[DFT (PBE)] In₃ScO₆ in R3: electron effective mass = 0.25 mₑ
[rev-vdW-DF2] In₂SeS in P3m1, at 4.5 GPa: electron effective mass = 0.09 mₑ
[DFT (PBEsol)] Pb₂AlNbO₆ in Pmm2 (remark: doubtful): electron effective mass = 1.19 mₑ
[DFT (PBEsol)] Li7NbO6 in R3: electron effective mass = 2.46 mₑ
[rev-vdW-DF2] Ge₈SSe₇ in Cm: electron effective mass = 0.24 mₑ
[DFT (r2SCAN)] HfZr₂SiO₈ in Cm, on the lattice of HfZr2TiO8 (remark: doubtful): electron effective mass = 2.47 mₑ
[DFT (PBEsol)] Ga4TeSe3 in P3m1, -0.5% uniaxial strain along [0001]: electron effective mass = 0.07 mₑ
[DFT (LDA)] Al₃PAs₂ in Imm2, -2% uniaxial strain along [010]: electron effective mass = 0.34 mₑ
[rev-vdW-DF2] Ge₂SbGaS₅ in P3m1 (remark: doubtful: the gap is so narrow that the bands may be inverted): electron effective mass = 0.26 mₑ
[revPBE] TiO2 in P6222: electron effective mass = 1.20 mₑ [measured: TiO2 (anatase, I41/amd): electron mass 1 m_e (approximate)]
[PBE+D3] Li₂AuCl₃ in P3̄m1: electron effective mass = 0.50 mₑ
[DFT (PBEsol)] InGa₂N₃ in I4̄m2, -1% uniaxial strain along [001]: electron effective mass = 0.09 mₑ
[SCAN] SrIn₂P₂ in P6₃/mmc, +3% uniaxial strain along [0001] (remark: doubtful): electron effective mass = 0.26 mₑ
[DFT (PBE)] beta-Ge₃N₄ in P6₃/m, +3% biaxial strain in the (0001) plane: electron effective mass = 0.21 mₑ
[DFT (PBEsol)] TlGaTeSe in Ama2 (remark: doubtful: the gap is so narrow that the bands may be inverted): electron effective mass = 0.40 mₑ
[DFT (r2SCAN)] H₂Mg₂SiO₅ in Imm2, +2% biaxial strain in the (001) plane, other dimensions held: electron effective mass = 0.47 mₑ
[GLLB-SC] SrC₂N₂S₂ in C2/c, -3% biaxial strain in the (001) plane (remark: doubtful): electron effective mass = 1.33 mₑ
[DFT (r2SCAN)] forsterite (Mg₂SiO₄) in Pnma: electron effective mass = 0.42 mₑ
[DFT (PBEsol)] LiSbHf₂O₆ in I4̄2m: electron effective mass = 0.48 mₑ
[DFT (PBEsol)] cubic SrTiO₃: electron effective mass = 0.54 mₑ [measured: electron mass 1.8 mₑ (roughly, a density-of-states mass, at light doping, below 9 K, from the electronic specific heat, on Nb-doped single crystals)]
[DFT (PBEsol)] YScAlN₃ in Cm, +3% uniaxial strain along [010], other dimensions held (remark: doubtful): electron effective mass = 0.30 mₑ
[DFT (PBE)] SnSi₄Ge₅ in I4̄m2 (remark: doubtful: the gap is so narrow that the bands may be inverted): electron effective mass = 0.23 mₑ
[DFT (PBE)] Pb₂ZrSnO₆ in I4mm: electron effective mass = 0.34 mₑ
[DFT (PBEsol)] CdZnNbVO₇ in P1, -3% biaxial strain in the (001) plane: electron effective mass = 1.97 mₑ